DFT results

We ran DFT-PBEsol on GaAl4P2Sb3 (space group R3m, no. 160) (-2.25% biaxial strain in the (10-10) plane) and found that its volume is 25 Å³ per atom. When C40 VSi2 is calculated with MACE-MPA-0 (machine-learned potential), the volume is 13 Å³ per atom. In experiments on it, the volume is 12.82 Å³/atom (diffraction). When a nanosheet of lead sulfide (PbS) is calculated with DFT (LDA) (remark: without LO-TO splitting), the top optical phonon is 276 cm⁻¹. We ran SevenNet-0 (machine-learned potential) on YLuSi2O7 (space group C2, no. 5) and found that its bulk modulus is 142 GPa. We ran DFT (LDA) on magnesium hafnium titanium oxide (Mg2HfTiO6) (space group Fm-3m, no. 225) (remark: doubtful) and found that its hole mass (harmonic mean over directions) is 1.476 m_e. When cubic PbHfO3 (space group Pm-3m, no. 221) (at 3 GPa) is calculated with DFT (LDA), the hole mass (harmonic mean over directions) is 0.444 m_e. We ran r2SCAN+rVV10 on GeBi3SbS7 (space group P3m1) (remark: doubtful: it includes the strain energy of another functional's geometry) and found that its energy of formation is -0.4 eV per atom. We ran rigid-ion Morse (force field) on magnesium manganese oxide (Mg3MnO4) (space group C2/m, no. 12) and found that its shear modulus (Hill average) is 93.32 GPa and its Young's modulus (Hill average) is 233.5 GPa. We ran DFT-r2SCAN on intermetallic Ru3Cu4Al3 (space group Pm, no. 6) (at 5 GPa) and found that its lattice constant a is 4.880 Å, its lattice constant b is 4.105 Å, its lattice constant c is 6.434 Å, its density is 8.469 g/cm³, its mean distance to the nearest neighbour is 2.468 Å and its shortest distance from Cu to its first shell of neighbours is 2.419 Å. We ran DFT-r2SCAN on brannerite-type ZnV2O6 (space group C2/m, no. 12) (at 8 GPa) and found that its longest distance from O to its first shell of neighbours is 1.826 Å and its change in volume is -6.467 %. We ran HSE06@PBE on InGaP2 (space group P3m1) (-3% uniaxial strain along [1-100], other dimensions held) and found that its calculated smallest direct gap is 1.322 eV. When unstrained InGaP2 (alloy, F-43m) is measured, the band gap is 1.9 eV (295 K). When AlBP2 (space group P-4m2, no. 115) is calculated with rSCAN, the calculated band gap is 0.9 eV. When intermetallic LaYOsMg (space group F-43m, no. 216) is calculated with DFT-PBEsol, the density is 8.035 g/cm³, the mean distance to the nearest neighbour is 3.096 Å, the lattice constant a is 7.151 Å and the mean distance from the La site to its 8 nearest neighbours is 3.096 Å. We ran PBE+D3(BJ) on Hf3ZrS7Se (space group Cm, no. 8) (-1.2% uniaxial strain along [010]) and found that its longest distance from Zr to its first shell of neighbours is 2.673 Å and its mean transverse strain is 0.201 %. When Ga7BN8 (space group Pm, no. 6) is calculated with DFT-r2SCAN, the density is 6.008 g/cm³, the mean distance to the nearest neighbour is 1.828 Å, the lattice constant a is 5.047 Å, the lattice constant b is 6.229 Å, the lattice constant c is 5.371 Å and the β of the conventional cell is 90.05 °. When InB3N2As2 (space group P3m1, no. 156) (on the lattice of GaB3N2As2) is calculated with r2SCAN+rVV10, the calculated band gap is 0.0 eV. When Au3AsS3 (space group R3c) is calculated with DFT-PBEsol, the hole mass (harmonic mean over directions) is 0.752 m_e. When Cd2SeTe (space group P3m1) is calculated with PET-OMat-S (machine-learned potential), the volume is 33 Å³ per atom. When Pb2ZrTiO6 (space group R3m) is calculated with vdW-DF-C09, the calculated smallest direct gap is 2.760 eV. We ran DFT-PBEsol on magnesium actinium mercury germanide (MgAc4HgGe2) (space group R-3m, no. 166) and found that its density of states within about 0.2 eV of the Fermi level is 0.966 states/eV per atom. When a nanosheet of WSeTe (-2% biaxial strain in its plane) is calculated with DFT-PBEsol, the mean electron mass is 0.49 electron masses. We ran PBE+D3 on cesium copper lanthanum chloride (Cs2CuLaCl6) (space group Fm-3m, no. 225) (at 2 GPa) and found that its calculated smallest direct gap is 2.545 eV. We ran PET-MAD-S 1.6 (machine-learned potential) on LaPd2Ge2 (space group I4/mmm) (at 2 GPa) and found that its lowest optical phonon at the zone centre (negative if imaginary) is 72.06 cm⁻¹. We ran DFT-PBE on tantalum sulfide (Ta3S4) (space group C2/m, no. 12) (-2% uniaxial strain along [100]) and found that its longest distance from Ta to its first shell of neighbours is 2.841 Å and its mean transverse strain is 0.595 %.